Computed values

With PBEsol, we obtain for tetragonal GdCuInO4 (I4mm, #107) (at a pressure of 6 GPa) a ΔV/V of -3.546 %.
With LDA, we obtain for SnGeSe4 (P2/m) (-1% uniaxial strain along [001]) a volume per atom of 23.0 A^3/atom.
Calculations on double perovskite cesium silver antimony chloride (ε_[001] = -1%, uniaxial) with PET-OMAD-S (machine-learned potential) yield a strain energy Es of 0.336 meV/atom and a σ_uniaxial (tensile > 0) of -0.370 GPa.
With HSE06, we obtain for rhombohedral YTlO3 (R32, #155) a theoretical minimum direct energy gap of 2.656 eV.
With PBE, we obtain for rhombohedral Ag2TaSbO6 (R-3, #148) (+5.4% [1-100]/[0001] shear strain) (remark: doubtful) an orientationally averaged effective hole mass (harmonic average) of 2.243 mₑ.
Calculations on SrSeO4 (F-43m) with PBEsol yield a formation energy of -1.44 eV per atom. Measurements on SrSeO4 (P21/c) find a formation enthalpy of -1152.7 kJ/mol (single crystal, 298.15 K, derived via ionic enthalpies, possible systematic error, solution calorimetry and solubility).
Calculations on monoclinic ordered HgSe0.2Te0.8 (Cm, #8) ((001)-plane biaxial strain: +0.5%) with PBEsol yield a theoretical band gap of 0.00 eV.
Calculations on rhombohedral CuAuBr2 (R-3m, #166) with r²SCAN yield a mass per unit volume of 8.157 g/cm3, a mean nearest-neighbor separation of 2.722 Å, an a-axis length of 3.795 Å, a length of lattice vector c of 20.58 Å and a mean Cu-site bond distance (CN = 6) of 2.656 Å.
Calculations on tetragonal LaScAl2O6 (P4/mmm, #123) with SevenNet-l3i5 (machine-learned potential) yield a volume per atom of 10.4 A^3/atom.
Calculations on orthorhombic lead titanium oxide (PbTiO3) (Amm2, #38) ((001)-plane biaxial strain: -1%) with PBE yield an a-axis length of 3.869 Å, a lattice constant b of 5.635 Å, a length of lattice vector c of 5.891 Å, a mass per unit volume of 7.837 g/cm3, a mean nearest-neighbor separation of 1.983 Å and a min. Ti–1NN distance of 1.830 Å. In the lab, unstrained PbTiO3 (P4mm) shows a density of 7.9 g/cm³ (single crystal).
With HSEsol, we obtain for SrTiO2Se (Pmm2) a theoretical band gap of 2.17 eV.
With LDA, we obtain for trigonal ScGe2SbSe5 (P3m1, #156) an orientationally averaged effective hole mass (harmonic average) of 0.619 mₑ.
With PBE+rVV10L, we obtain for a 2D sheet of iron thiogallate (FeGa2S4) (ε_biax = +0.75% in plane) a density of electronic states g(E) within roughly 0.2 eV on either side of the Fermi level of 0.576 states/eV per atom, a spin polarisation near the Fermi level of -50.99 % and a largest on-site spin moment of 3.293 Bohr magnetons.
Calculations on orthorhombic cesium trichlorocuprate(II) (CsCuCl3) (C2221, #20) ((001)-plane biaxial strain: -1%) with BLYP+D3 (remark: doubtful: the gap is so narrow that the bands may be inverted) yield an orientationally averaged effective hole mass (harmonic average) of 1.849 mₑ.
With PBEsol, we obtain for tetragonal Ni5Cd4Ga (P4/m, #83) (same cell size and shape as Ni5Zn4Ga) a theoretical band gap of 0.00 eV.
With PET-OMAD-S (machine-learned potential), we obtain for trigonal ordered In0.5Al0.5BN2 (P3m1, #156) a formation energy of -0.48 eV per atom.
With PBEsol, we obtain for MoRu (P-6m2) (at 7.5 GPa) a density of electronic states g(E) within roughly 0.2 eV on either side of the Fermi level of 0.869 states/eV per atom and an average electron speed at the Fermi level of 5.253 10⁵ m/s.
With r2SCAN+rVV10, we obtain for rhombohedral ordered Cu3Sb1.5As0.5 (R-3m, #166) (remark: doubtful) a density of electronic states g(E) within roughly 0.2 eV on either side of the Fermi level of 0.542 states/eV per atom.
Calculations on rhombohedral PbCdSSe (R3m, #160) (at a pressure of 2 GPa) with HSE06@PBE yield a theoretical minimum direct energy gap of 1.378 eV.
Calculations on Ti2TaNbSi8 (Cm) (+1% uniaxial strain along [001]) with PBE yield a density of electronic states g(E) within roughly 0.4 eV on either side of the Fermi level of 0.409 states/eV per atom.
With HSE06@PBE, we obtain for monoclinic ordered In0.25Ga0.25Al0.5P (Cm, #8) ((001)-plane biaxial strain: -3%) a theoretical band gap of 1.80 eV.
With PET-MAD-S 1.6 (machine-learned potential), we obtain for cubic indium(III) nitride (InN) (F-43m, #216) ((111)-plane biaxial strain: +2%) (remark: without LO-TO splitting) a highest phonon wavenumber at q = 0 (without LO–TO splitting) of 447 cm⁻¹. Experiment gives InN (F-43m) a highest zone-centre phonon of 457 cm⁻¹ (film, Raman scattering).
Calculations on ZrVSi2 (Pmmm) with PET-OMAD-S (machine-learned potential) yield a formation energy of -0.41 eV per atom.
Calculations on YSc2N3 (P-3m1) with HSE06 (remark: doubtful: the step to a band edge, which was taken from another method's bands, may not hold here) yield a theoretical minimum direct energy gap of 1.793 eV.
With PBEsol, we obtain for LiBrF (I4/mmm) a lowest optical phonon frequency at Γ (imaginary shown as negative) of -226.6 cm⁻¹.
Calculations on 4H-silicon carbide (ε_[0001] = +2%, uniaxial) with GW (G0W0@PBE) yield a theoretical minimum direct energy gap of 4.182 eV. As measured, unstrained SiC (cubic, F-43m) has a smallest direct gap of 6.0 eV (300 K).
With PBE+D3(BJ), we obtain for lithium formate monohydrate (LiCH3O3) ((001)-plane biaxial strain: -1.5%) (remark: doubtful) a lattice constant b of 6.301 Å. In the lab, LiCH3O3 (Pna21) shows a = 9.974, b = 6.41, c = 4.833 Å (single crystal, 110 K, high-resolution single-crystal X-ray diffraction, on the paper's own axes).
With PBEsol+D3, we obtain for Si2GeO6 (C222) (-2% uniaxial strain along [100]) an effective mass of electrons of 1.58 mₑ.
Calculations on SrMn3V4O12 (Im-3) with PBE yield a mass per unit volume of 5.170 g/cm3, a mean nearest-neighbor separation of 2.011 Å, an a-axis length of 7.467 Å and a mean Sr-site bond distance (CN = 12) of 2.675 Å.
Calculations on trigonal ordered CdS0.5Se0.5 (P3m1, #156) ((0001)-plane biaxial strain: -1.5%) with HSE06@PBE yield a theoretical band gap of 1.59 eV.
Calculations on orthorhombic YZrPt2 (Amm2, #38) with SevenNet-0 (machine-learned potential) yield a volume per atom of 20.9 A^3/atom.
Calculations on monoclinic In5AlPSb5 (Cm, #8) (ε_[100] = -1%, uniaxial) with LDA yield a strain energy Es of 0.449 meV/atom and a σ_uniaxial (tensile > 0) of -0.441 GPa.